Calculated properties

1. aluminium arsenide, (001) biaxial strain, ε = -0.75%: DFT-PBEsol shear modulus (Hill average) 39.82 GPa, Young's modulus (Hill average) 101.4 GPa, energy relative to the unstrained cell 0.893 meV/atom, mean in-plane stress, positive in tension -0.835 GPa, Poisson's ratio (Hill average) 0.273 [measured: unstrained AlAs (F-43m): shear modulus 42.4 GPa, Young's modulus 116 GPa; unstrained AlAs (zincblende, F-43m): Poisson's ratio 0.3]
2. tetragonal In₂AsN (space group P-4m2): PET-OMAD-S (machine-learned potential) shear modulus (Hill average) 33.06 GPa, Young's modulus (Hill average) 87.40 GPa, highest zone-centre vibration of the computed cell 446.4 cm⁻¹, energy of mixing from InAs and InN in the F-43m structure 180.6 meV/atom, Poisson's ratio (Hill average) 0.322, longitudinal speed of sound in a polycrystal 4.495 km/s
3. Cd4TeSe3 (space group P-43m): PET-OMAD-S (machine-learned potential) shear modulus (Hill average) 14.21 GPa, Young's modulus (Hill average) 38.76 GPa, highest zone-centre vibration of the computed cell 176.6 cm⁻¹, energy of mixing from CdTe and CdSe in the F-43m structure 10.82 meV/atom, Poisson's ratio (Hill average) 0.364, longitudinal speed of sound in a polycrystal 3.412 km/s
4. TaReMoP3 (space group P-6): PET-OMAD-S (machine-learned potential) shear modulus (Hill average) 106.3 GPa, Young's modulus (Hill average) 275.2 GPa, elastic constant C11 296.7 GPa, elastic constant C12 126.9 GPa, elastic constant C13 212.0 GPa, elastic constant C33 405.1 GPa
5. Mg2Si (space group Fm-3m): DFT-PBEsol shear modulus (Hill average) 46.66 GPa, Young's modulus (Hill average) 109.6 GPa, elastic constant C11 119.2 GPa, elastic constant C12 24.70 GPa, elastic constant C44 46.26 GPa, Poisson's ratio (Hill average) 0.175 [measured: shear modulus 47.6 GPa (single crystal, isotropic average of measured single-crystal elastic constants), Young's modulus 117 GPa, C11 121 GPa, C12 22 GPa, C44 46.4 GPa (sound velocities), Poisson's ratio 0.18]
6. AlBN2 (space group P3m1), +1.2% biaxial strain in the (10-10) plane: DFT-PBEsol shear modulus (Hill average) 137.5 GPa, Young's modulus (Hill average) 345.3 GPa, energy relative to the unstrained cell 3.974 meV/atom, mean in-plane stress, positive in tension 6.478 GPa, Poisson's ratio (Hill average) 0.256
7. zinc telluride: DFT-PBEsol shear modulus (Hill average) 24.45 GPa, Young's modulus (Hill average) 63.24 GPa, elastic constant C11 72.13 GPa, elastic constant C12 40.43 GPa, elastic constant C44 32.69 GPa, Poisson's ratio (Hill average) 0.293 [measured: shear modulus 23.5 GPa, Young's modulus 64 GPa (zincblende, isotropic polycrystal average), C11 71.3 GPa (300 K), C12 40.9 GPa (cubic), C44 31.2 GPa (cubic), Poisson's ratio 0.31]
8. hexagonal gold indium oxide (AuInO₂) (space group P6₃/mmc): DFT-PBEsol shear modulus (Hill average) 34.28 GPa, Young's modulus (Hill average) 94.85 GPa, elastic constant C11 172.6 GPa, elastic constant C12 81.18 GPa, elastic constant C13 114.5 GPa, elastic constant C33 340.6 GPa
9. tetragonal InB₂P₃ (space group I-4m2): DFT-PBEsol shear modulus (Hill average) 71.90 GPa, Young's modulus (Hill average) 179.7 GPa, elastic constant C11 216.0 GPa, elastic constant C12 55.87 GPa, elastic constant C13 74.65 GPa, elastic constant C33 239.5 GPa
10. tetragonal ordered Sn₀.₅Ge₀.₂₅Si₀.₂₅ (space group P-4m2): GFN1-xTB (tight binding) shear modulus (Hill average) 15.84 GPa, Young's modulus (Hill average) 43.99 GPa, elastic constant C11 82.78 GPa, elastic constant C12 60.32 GPa, elastic constant C13 55.31 GPa, elastic constant C33 84.05 GPa
11. InB2N2P (space group I-4m2): MACE-MPA-0 (machine-learned potential) (remark: doubtful: it relaxed to a cell whose proportions differ from the given one's by over 8%) shear modulus (Hill average) 58.24 GPa, Young's modulus (Hill average) 156.2 GPa, elastic constant C11 290.4 GPa, elastic constant C12 42.50 GPa, elastic constant C13 152.8 GPa, elastic constant C33 193.1 GPa
12. rock-salt TaC (space group Fm-3m), at 2.5 GPa: PET-OMAD-S (machine-learned potential) shear modulus (Hill average) 159.0 GPa, Young's modulus (Hill average) 408.8 GPa, elastic constant C11 686.6 GPa, elastic constant C12 133.5 GPa, elastic constant C44 107.8 GPa, Poisson's ratio (Hill average) 0.286 [measured: TaC (B1, Fm-3m) at ambient pressure: C11 550 GPa (single crystal, neutron data), C12 150 GPa (single crystal, neutron data), C44 153 GPa (single crystal, ultrasonics); TaC (Fm-3m) at ambient pressure: shear modulus 216 GPa (room-temperature experiment of Brown et al. 1966), Young's modulus 560 GPa, Poisson's ratio 0.24 (298 K)]
13. cubic LaYSn₆ intermetallic (space group Fm-3m): PET-OMAD-S (machine-learned potential) shear modulus (Hill average) 14.20 GPa, Young's modulus (Hill average) 39.38 GPa, highest zone-centre vibration of the computed cell 153.1 cm⁻¹, energy of mixing from LaSn3 and YSn3 in the Pm-3m structure 6.683 meV/atom, Poisson's ratio (Hill average) 0.386
14. wurtzite boron monophosphide, at 4 GPa: PET-OMAD-S (machine-learned potential) shear modulus (Hill average) 139.5 GPa, Young's modulus (Hill average) 332.7 GPa, elastic constant C11 376.5 GPa, elastic constant C12 95.38 GPa, elastic constant C13 59.75 GPa, elastic constant C33 440.5 GPa [measured: BP (F-43m) at ambient pressure: shear modulus 136 GPa, Young's modulus 324 GPa]
15. B2 cobalt monoaluminide: PET-OMAD-S (machine-learned potential) shear modulus (Hill average) 114.3 GPa, Young's modulus (Hill average) 283.0 GPa, elastic constant C11 287.0 GPa, elastic constant C12 126.5 GPa, elastic constant C44 144.9 GPa, Poisson's ratio (Hill average) 0.238 [measured: Young's modulus 294 GPa (B2)]
16. monoclinic tantalum diphosphide (space group C2/m): DFT-PBEsol shear modulus (Hill average) 120.2 GPa, Young's modulus (Hill average) 294.0 GPa, Poisson's ratio (Hill average) 0.223, longitudinal speed of sound in a polycrystal 6.250 km/s, transverse speed of sound in a polycrystal 3.732 km/s, elastic Debye temperature 492.4 K
17. Ru2Ir (space group P-3m1): PET-OMAD-S (machine-learned potential) shear modulus (Hill average) 233.2 GPa, Young's modulus (Hill average) 567.8 GPa, elastic constant C11 670.5 GPa, elastic constant C12 183.1 GPa, elastic constant C13 155.5 GPa, elastic constant C33 683.3 GPa
18. Cs3KI4 (space group Pm-3m): PET-OMAD-S (machine-learned potential) shear modulus (Hill average) 4.06 GPa, Young's modulus (Hill average) 10.63 GPa, highest zone-centre vibration of the computed cell 69.00 cm⁻¹, energy of mixing from KI and CsI in the Fm-3m structure 15.85 meV/atom, Poisson's ratio (Hill average) 0.309, longitudinal speed of sound in a polycrystal 1.996 km/s
19. stishovite (silicon dioxide) (space group P4₂/mnm): PET-OMAD-S (machine-learned potential) shear modulus (Hill average) 203.4 GPa, Young's modulus (Hill average) 491.7 GPa, elastic constant C11 401.3 GPa, elastic constant C12 190.9 GPa, elastic constant C13 179.9 GPa, elastic constant C33 687.0 GPa [measured: shear modulus 228 GPa (Brillouin scattering), Young's modulus 536.2 GPa (stishovite), C11 453 GPa (stishovite (rutile structure), 298 K), C12 211 GPa (stishovite (rutile structure), 298 K), C13 203 GPa (stishovite (rutile structure), 298 K), C33 762 GPa (single crystal, Brillouin scattering)]
20. rhombohedral copper indium disulfide (space group R-3m): DFT-PBEsol shear modulus (Hill average) 12.62 GPa, Young's modulus (Hill average) 35.54 GPa, elastic constant C11 78.29 GPa, elastic constant C12 34.92 GPa, elastic constant C13 52.58 GPa
21. hexagonal NbMoSiC (space group P-6m2): SevenNet-0 (machine-learned potential) shear modulus (Hill average) 56.14 GPa, Young's modulus (Hill average) 155.9 GPa, elastic constant C11 292.5 GPa, elastic constant C12 193.4 GPa, elastic constant C13 213.7 GPa, elastic constant C33 270.2 GPa
22. AlSb (space group F-43m): DFT-PBEsol shear modulus (Hill average) 28.78 GPa, Young's modulus (Hill average) 73.30 GPa, elastic constant C11 80.52 GPa, elastic constant C12 40.59 GPa, elastic constant C44 36.78 GPa, highest zone-centre vibration of the computed cell 336.0 cm⁻¹ [measured: shear modulus 32.5 GPa (isotropic average), Young's modulus 79.4 GPa (zincblende, isotropic polycrystal average), C11 89.4 GPa (ZnS type, single crystal, adiabatic), C12 43.4 GPa, C44 41.55 GPa (sphalerite, 300 K, ultrasonic wave propagation)]
23. tetragonal AIS: DFT-PBEsol shear modulus (Hill average) 16.27 GPa, Young's modulus (Hill average) 44.93 GPa, elastic constant C11 75.47 GPa, elastic constant C12 57.15 GPa, elastic constant C13 56.77 GPa
24. Sc3BPb (space group Pm-3m): PET-OMAD-S (machine-learned potential) shear modulus (Hill average) 68.40 GPa, Young's modulus (Hill average) 159.7 GPa, elastic constant C11 191.8 GPa, elastic constant C12 24.18 GPa, elastic constant C44 59.70 GPa, Poisson's ratio (Hill average) 0.168
25. MgZnO2 (space group P4/mmm): PET-OMAD-S (machine-learned potential) shear modulus (Hill average) 100.2 GPa, Young's modulus (Hill average) 252.6 GPa, highest zone-centre vibration of the computed cell 504.3 cm⁻¹, energy of mixing from MgO and ZnO in the Fm-3m structure -10.36 meV/atom, Poisson's ratio (Hill average) 0.260, longitudinal speed of sound in a polycrystal 7.647 km/s
26. tetragonal scandium aluminum nitride (ScAl₂N₃) (space group I-4m2), -1.5% axial strain in the [110] direction: DFT-PBEsol shear modulus (Hill average) 68.19 GPa, Young's modulus (Hill average) 181.8 GPa, energy relative to the unstrained cell 0.917 meV/atom, uniaxial stress, positive in tension -1.605 GPa, Poisson's ratio (Hill average) 0.333
27. Mg4Ag4SbAs3 (space group P-43m): DFT-PBEsol shear modulus (Hill average) 15.78 GPa, Young's modulus (Hill average) 44.15 GPa, highest zone-centre vibration of the computed cell 230.0 cm⁻¹, Poisson's ratio (Hill average) 0.399, longitudinal speed of sound in a polycrystal 3.992 km/s, transverse speed of sound in a polycrystal 1.636 km/s
28. Hg2ZnS3 (space group P3m1): DFT-PBEsol shear modulus (Hill average) 19.09 GPa, Young's modulus (Hill average) 52.07 GPa, elastic constant C11 89.42 GPa, elastic constant C12 47.28 GPa, elastic constant C13 48.01 GPa, elastic constant C33 112.7 GPa
29. body-centered cubic elemental rubidium, at 2 GPa: PET-OMAD-S (machine-learned potential) shear modulus (Hill average) 1.71 GPa, Young's modulus (Hill average) 4.80 GPa, elastic constant C11 9.52 GPa, elastic constant C12 7.88 GPa, elastic constant C44 2.77 GPa, Poisson's ratio (Hill average) 0.405 [measured: Rb (bcc, Im-3m) at ambient pressure: shear modulus 0.91 GPa (298 K, annealed), Young's modulus 2.35 GPa (298 K), C11 2.96 GPa, Poisson's ratio 0.29; Rb (cubic, Im-3m) at ambient pressure: C12 2.5 GPa (single crystal, 170 K), C44 1.71 GPa (single crystal, 170 K)]
30. ilmenite cadmium titanium oxide (space group R-3): DFT-PBEsol shear modulus (Hill average) 52.72 GPa, Young's modulus (Hill average) 143.1 GPa, elastic constant C11 289.8 GPa, elastic constant C12 156.2 GPa, elastic constant C13 108.5 GPa, elastic constant C33 214.2 GPa [measured: CdTiO3 (perovskite, Pnma): shear modulus 98 GPa (isotropic aggregate)]
31. B1 potassium iodide, at 4 GPa: PET-OMAD-S (machine-learned potential) shear modulus (Hill average) 7.94 GPa, Young's modulus (Hill average) 21.89 GPa, elastic constant C11 75.70 GPa, elastic constant C12 7.33 GPa, elastic constant C44 0.98 GPa, Poisson's ratio (Hill average) 0.379 [measured: KI (Fm-3m) at ambient pressure: Young's modulus 14 GPa; KI (NaCl structure, Fm-3m) at ambient pressure: C11 27.6 GPa (single crystal, 298 K, adiabatic, ultrasonic); KI (cubic, Fm-3m) at ambient pressure: shear modulus 6.2 GPa, C44 3.64 GPa (single crystal, 300 K); KI (rock salt, Fm-3m) at ambient pressure: Poisson's ratio 0.288 (single crystal, 298 K, Hill average of single-crystal constants, ultrasonic pulse); KI (rocksalt, Fm-3m) at ambient pressure: C12 4.3 GPa]
32. cubic ordered Hf₀.₇₅Zr₀.₂₅N (space group Pm-3m): PET-OMAD-S (machine-learned potential) shear modulus (Hill average) 154.4 GPa, Young's modulus (Hill average) 387.4 GPa, highest zone-centre vibration of the computed cell 531.7 cm⁻¹, energy of mixing from ZrN and HfN in the Fm-3m structure -0.516 meV/atom, Poisson's ratio (Hill average) 0.255, longitudinal speed of sound in a polycrystal 6.160 km/s